1. Zr3SiO8 (space group P-43m): PBE0 theoretical smallest direct gap 6.507 eV
2. Y2ScInN4 (space group No. 8): PBE directionally averaged hole effective mass (harmonic mean) 0.583 mₑ
3. ZrNbF6 (space group No. 225): PBE polycrystalline Poisson's ratio ν (Hill average) 0.370
4. cubic strontium fluoride (space group No. 225), +2% biaxial strain in the (110) plane: LDA volume per atom 15.5 A^3/atom; vs experiment: unstrained SrF2 (Fm-3m): volume = 16.26 Å³/atom (diffraction)
5. VTa (space group No. 164): r²SCAN heat of formation 0.38 eV atom⁻¹
6. TaSnSe4 (space group P-3m1), -1.5% biaxial strain in the (0001) plane: PBE+D3(BJ) (0001) out-of-plane strain 0.870 %
7. Cs5RbI6 (space group P-3m1): PBEsol theoretical smallest direct gap 3.875 eV
8. hexagonal copper(II) sulfide, +1.2% uniaxial strain along [0001]: revPBE mean density of states in a window of roughly ±0.4 eV centred on E_F 0.351 states/eV per atom, E(ε) − E(0) 1.113 meV atom⁻¹, applied uniaxial stress (σ > 0 for tension) 1.608 GPa